Computed values

compound & symmetry & system & observed & functional & remark & calculated band-gap energy [eV] \\
\hline
Ge$_2$H$_6$O$_2$Se & Cmcm & - & - & r²SCAN+D3(BJ)-ATM & - & 2.94 \\
HfVSi4C6 & Cm & - & - & MS2 & doubtful: so small a gap may close between the k-points & 0.03 \\
La$_4$ScGa$_3$O$_{12}$ & P-1 & same cell size and shape as La$_4$AlGa$_3$O$_{12}$ & - & DFT-LDA & - & 4.51 \\
CsCl-type LaIn & Pm-3m & - & - & vdW-DF3-opt2 & - & 0.00 \\
ordered GaTe$_{0.5}$S$_{0.5}$ & P-3m1 & P-3m1-ordered, unlike-pair fraction 17% & - & HSE06+D3 & - & 0.65 \\
Nb$_4$Ta$_3$Mo$_2$ & P-3m1 & at p = 8 GPa & - & GGA-PBEsol & - & 0.00 \\
Hf$_2$VW$_3$ & P4/mmm & - & - & mBEEF & - & 0.00 \\
C$_{12}$H$_{10}$CuN$_{12}$ & P-1 & +1.5% biaxial strain in (001), no Poisson relaxation & - & rVV10 & - & 1.05 \\
NaIF$_6$ & R-3m & - & - & HSEsol & - & 4.95 \\
WRu$_3$NiSi$_5$ & P4mm & - & - & HSE06 hybrid DFT & - & 0.00 \\
WSi$_8$ & I4/mmm & same cell size and shape as WAl$_8$ & - & SG4 & - & 0.00 \\
CaAg & Pm-3m & - & - & r2SCAN meta-GGA & - & 0.00 \\
AuAlTiSe$_4$ & I-4 & same cell size and shape as AgAlTiSe$_4$ & - & CAM-B3LYP & - & 4.12 \\
Cs$_2$MgMnAg$_2$S$_4$ & C222 & - & - & GGA-PBEsol & - & 1.09 \\
Ti$_2$CoAl$_5$ & P4/mmm & - & - & TASK & - & 0.00 \\
Ta7Mo & Pmmm & - & - & HSE06 hybrid DFT & - & 0.00 \\
BaZnBi$_2$ & I4/mmm & - & band gap = 0 eV (a metal, no gap) & HSE06 hybrid DFT & - & 0.00 \\
LuAsO$_4$ & P2$_1$/c & - & - & HSE06 hybrid DFT & - & 4.18 \\
TeSe$_3$O & P1 & uniaxial [010] strain of +1.5% & - & B3PW91 & - & 2.16 \\
ordered Sn$_{0.25}$Ge$_{0.75}$ & P-4m2 & - & - & HSE06 hybrid DFT & - & 0.00 \\
La$_5$InSe$_4$ & I4/m & uniaxial [110] strain of +1% & - & GGA-PBEsol & - & 0.00 \\
Na4BaAs2 & R-3m & - & - & PBEsol+D3 & - & 0.52 \\
W$_4$CoGaS$_8$ & F-43m & - & - & HSE06 hybrid DFT & - & 0.00 \\
Mo$_3$Pt$_5$ & Pmm2 & uniaxial [100] strain of +3.6% & - & HISS & - & 0.00 \\
BaAu$_2$P$_4$ & Fddd & at p = 6 GPa & - & TASK & - & 0.73 \\
ZnSnCl6 & R-3 & - & - & DSH & - & 4.13 \\
NaCl$_3$ & R-3m & uniaxial [1-100] strain of -0.5% & - & HSE06 hybrid DFT & - & 3.66 \\
Cu2V2Se3S3 & Pm & -1.5% uniaxial strain along [001] & - & r²SCAN+D3(BJ) & - & 0.00 \\
ZnSe & P6$_3$mc & uniaxial [11-20] strain of -1.6% & unstrained ZnSe (F-43m): band gap = 2.67 eV (300 K, direct) & HISS & - & 2.91 \\
SmAsO$_4$ & I4$_1$/a & (001) biaxial strain, ε = +0.8% & - & GGA-PBEsol & - & 0.00 \\
LaSF & P4/nmm & - & optical gap = 2.8 eV (at an unstated temperature) & HSE06 hybrid DFT & - & 2.20 \\
ordered GeSe$_{0.5}$Te$_{0.5}$ & - & two-dimensional crystal & - & HSE06 hybrid DFT & - & 0.91 \\